Computed values

GaSb₃Se₃Te₃ (Pm); r2SCAN+rVV10; cell length a 7.091 Å; b-axis length 4.048 Å; lattice parameter c 10.22 Å; theoretical density 6.074 g/cc; mean nearest-neighbour distance 2.739 Å; conventional unit cell angle β 100.5 °
SnCdPbS₃ (P3m1), +1.5% (0001) biaxial strain; DFT-HSE06; cell length a 4.133 Å; lattice parameter c 9.777 Å; theoretical density 6.138 g/cc; mean nearest-neighbour distance 2.853 Å; distance from sulfur to the closest atom in its first coordination shell 2.767 Å; longest S–X distance (X = first-shell neighbor) 2.997 Å
ordered AlAs₀.₈Sb₀.₂ (R3m); DFT-r2SCAN; cell length a 4.084 Å; lattice parameter c 50.11 Å; theoretical density 3.829 g/cc; mean nearest-neighbour distance 2.476 Å
GaIn₃P₃As (Amm2); DFT-r2SCAN; cell length a 4.134 Å; b-axis length 8.255 Å; lattice parameter c 11.71 Å; theoretical density 4.835 g/cc; mean nearest-neighbour distance 2.473 Å
Lu₄Ba₃O₉ (R32); DFT-HSE06; cell length a 6.007 Å; lattice parameter c 24.97 Å; theoretical density 8.018 g/cc; mean nearest-neighbour distance 2.275 Å
ordered Si₀.₅Sn₀.₅ (P6̄m2); DFT-r2SCAN; cell length a 4.231 Å; lattice parameter c 6.994 Å; theoretical density 4.496 g/cc; mean nearest-neighbour distance 2.485 Å
SrCaIr4Ge4 (Cmmm); DFT-PBEsol; cell length a 5.876 Å; b-axis length 10.49 Å; lattice parameter c 5.877 Å; theoretical density 10.88 g/cc; mean nearest-neighbour distance 2.604 Å
Ga₂InP₃ (I4̄m2); DFT-r2SCAN; cell length a 3.951 Å; lattice parameter c 16.89 Å; theoretical density 4.374 g/cc; mean nearest-neighbour distance 2.401 Å; distance from indium to the closest atom in its first coordination shell 2.522 Å; longest In–X distance (X = first-shell neighbor) 2.522 Å
Si₄CGe₃ (Amm2); DFT-r2SCAN; cell length a 3.745 Å; b-axis length 7.440 Å; lattice parameter c 10.59 Å; theoretical density 3.851 g/cc; mean nearest-neighbour distance 2.164 Å; mean nearest-neighbour distance of Si 2.130 Å
SrBaKRbI₆ (R3); DFT-r2SCAN; cell length a 8.877 Å; lattice parameter c 22.81 Å; theoretical density 3.555 g/cc; mean nearest-neighbour distance 3.369 Å
Al₃InBAs₅ (R3m); DFT-r2SCAN; cell length a 3.960 Å; lattice parameter c 49.01 Å; theoretical density 4.349 g/cc; mean nearest-neighbour distance 2.368 Å
GaPdMg (P6̄m2); DFT-PBEsol; cell length a 4.349 Å; lattice parameter c 2.959 Å; theoretical density 6.866 g/cc; mean nearest-neighbour distance 2.646 Å
AgNi₃N (Pm3̄m); DFT-r2SCAN; cell length a 3.792 Å; theoretical density 9.075 g/cc; mean nearest-neighbour distance 2.053 Å; distance from silver to the closest atom in its first coordination shell 2.681 Å; longest Ag–X distance (X = first-shell neighbor) 2.681 Å
LuYO₃ (Pnma), +3% (001) biaxial strain; DFT-r2SCAN; cell length a 6.030 Å; b-axis length 8.502 Å; lattice parameter c 5.439 Å; theoretical density 7.429 g/cc; mean nearest-neighbour distance 2.198 Å; distance from yttrium to the closest atom in its first coordination shell 2.226 Å
SiO₂ (P6₃22), +1.6% [0001] uniaxial strain; DFT-HSE06; cell length a 5.047 Å; lattice parameter c 8.692 Å; theoretical density 2.082 g/cc; mean nearest-neighbour distance 1.611 Å; distance from oxygen to the closest atom in its first coordination shell 1.611 Å; longest O–X distance (X = first-shell neighbor) 1.613 Å [expt.: unstrained SiO2 (amorphous, fused quartz glass): density = 2.2 g/cm³ (293 K); unstrained SiO2 (β-tridymite (intermediate), P6322): a = 5.01 Å]
Nb₂HfN (P4/nmm); DFT-r2SCAN; cell length a 3.276 Å; lattice parameter c 11.24 Å; theoretical density 10.41 g/cc; mean nearest-neighbour distance 2.329 Å; distance from nitrogen to the closest atom in its first coordination shell 2.171 Å; longest N–X distance (X = first-shell neighbor) 2.318 Å
AuSr₂Sb (P4/mmm); DFT-PBEsol; cell length a 5.448 Å; lattice parameter c 3.940 Å; theoretical density 7.015 g/cc; mean nearest-neighbour distance 3.362 Å
SnAg₂MgS₄ (P4̄2m), -2% (001) biaxial strain; DFT-HSE06; cell length a 5.549 Å; lattice parameter c 6.163 Å; theoretical density 4.261 g/cc; mean nearest-neighbour distance 2.452 Å; distance from sulfur to the closest atom in its first coordination shell 2.407 Å; longest S–X distance (X = first-shell neighbor) 2.566 Å
SrCa3Ge4 (Cm), -1% uniaxial strain along [100]; DFT-r2SCAN; cell length a 9.150 Å; b-axis length 8.123 Å; lattice parameter c 5.960 Å; theoretical density 4.047 g/cc; mean nearest-neighbour distance 2.858 Å; distance from germanium to the closest atom in its first coordination shell 2.584 Å
SnBe₂GeAs₄ (I4̄), +1% (001) biaxial strain; DFT-HSE06; cell length a 5.555 Å; lattice parameter c 10.98 Å; theoretical density 4.989 g/cc; mean nearest-neighbour distance 2.334 Å; distance from tin to the closest atom in its first coordination shell 2.598 Å; longest Sn–X distance (X = first-shell neighbor) 2.598 Å
cubic perovskite CsCaBr3 (Pm-3m); DFT-r2SCAN; cell length a 5.712 Å; theoretical density 3.676 g/cc; mean nearest-neighbour distance 3.093 Å; distance from calcium to the closest atom in its first coordination shell 2.856 Å; longest Ca–X distance (X = first-shell neighbor) 2.856 Å [expt.: a = 5.69 Å; CsCaBr3 (Pm-3m): density = 3.72 g/cm³ (Eu2+-doped)]
AgGaCl3Br (P1), -2% uniaxial strain along [100]; DFT-HSE06; cell length a 6.232 Å; lattice parameter c 6.755 Å; theoretical density 3.023 g/cc; mean nearest-neighbour distance 2.291 Å; distance from chlorine to the closest atom in its first coordination shell 2.191 Å; longest Cl–X distance (X = first-shell neighbor) 2.196 Å
Al₂GaIn₂P₅ (I4̄m2); DFT-r2SCAN; cell length a 3.980 Å; lattice parameter c 28.26 Å; theoretical density 3.769 g/cc; mean nearest-neighbour distance 2.412 Å
Sn₅MgTe₆ (C2/m); DFT-PBEsol; cell length a 7.629 Å; b-axis length 13.23 Å; lattice parameter c 7.651 Å; theoretical density 6.311 g/cc; mean nearest-neighbour distance 3.060 Å; conventional unit cell angle β 109.5 °
Zn₂PdTi (Imm2); DFT-r2SCAN; cell length a 4.334 Å; b-axis length 4.336 Å; lattice parameter c 6.165 Å; theoretical density 8.171 g/cc; mean nearest-neighbour distance 2.659 Å; mean Ti–neighbor distance (8 nearest neighbors) 2.660 Å
Sr₆SiGeO₂ (Imm2), at p = 2 GPa; DFT-HSE06; cell length a 7.024 Å; b-axis length 9.951 Å; lattice parameter c 7.068 Å; theoretical density 4.426 g/cc; mean nearest-neighbour distance 2.639 Å
In3GaPAs3 (Amm2); DFT-r2SCAN; cell length a 4.196 Å; b-axis length 8.427 Å; lattice parameter c 11.92 Å; theoretical density 5.279 g/cc; mean nearest-neighbour distance 2.541 Å
AlIrTaLi (F4̄3m); DFT-r2SCAN; cell length a 6.130 Å; theoretical density 11.74 g/cc; mean nearest-neighbour distance 2.654 Å
MgCdSTe (Pmm2), -0.75% (100) biaxial strain; DFT-r2SCAN (remark: doubtful: a label or description may not fit the structure that was computed); cell length a 4.318 Å; b-axis length 4.405 Å; strain along the (100) plane normal 0.717 %
ScTiMn4 (F-43m), -2% biaxial strain in the (111) plane; DFT-PBEsol; cell length a 6.714 Å; theoretical density 6.868 g/cc; mean nearest-neighbour distance 2.482 Å; distance from titanium to the closest atom in its first coordination shell 2.749 Å; longest Ti–X distance (X = first-shell neighbor) 2.974 Å; strain along the (111) plane normal 2.499 %
Co₃Si (Pm3̄m), +0.75% (111) biaxial strain; DFT-r2SCAN; cell length a 3.530 Å; theoretical density 7.733 g/cc; mean nearest-neighbour distance 2.487 Å; distance from cobalt to the closest atom in its first coordination shell 2.487 Å; longest Co–X distance (X = first-shell neighbor) 2.506 Å; strain along the (111) plane normal -0.370 %
SrO4 (P2/m); DFT-r2SCAN; cell length a 3.444 Å; b-axis length 3.493 Å; theoretical density 3.384 g/cc; conventional unit cell angle β 96.61 °